Mg2Cd3TeS4 (space group Cm, monoclinic) was studied in r2SCAN+rVV10, where its heat of formation equals -1.05 eV/atom.
orthorhombic ZnGeN2 was studied in r2SCAN, where its heat of formation equals -0.34 eV/atom.
Within r2SCAN, KZnP (space group P63/mmc, hexagonal) is found to have a heat of formation of -0.59 eV/atom.
Within r2SCAN, TaNbO4 (space group P21, monoclinic) is found to have a heat of formation of -2.83 eV/atom.
Within r2SCAN, VMnCoGa (space group P-43m) is found to have a heat of formation of -0.26 eV/atom.
Within r2SCAN, Ca2BN2F (space group Pnma, orthorhombic) is found to have a heat of formation of -2.10 eV/atom.
Within r2SCAN, CdGe2O5 (space group P-1) is found to have a heat of formation of -1.69 eV/atom.
When MnWO4 (P2/c) is measured, the formation enthalpy is -1305 kJ/mol (powder, 298.15 K). Within r2SCAN, wolframite-type MnWO4 is found to have a heat of formation of -2.30 eV/atom.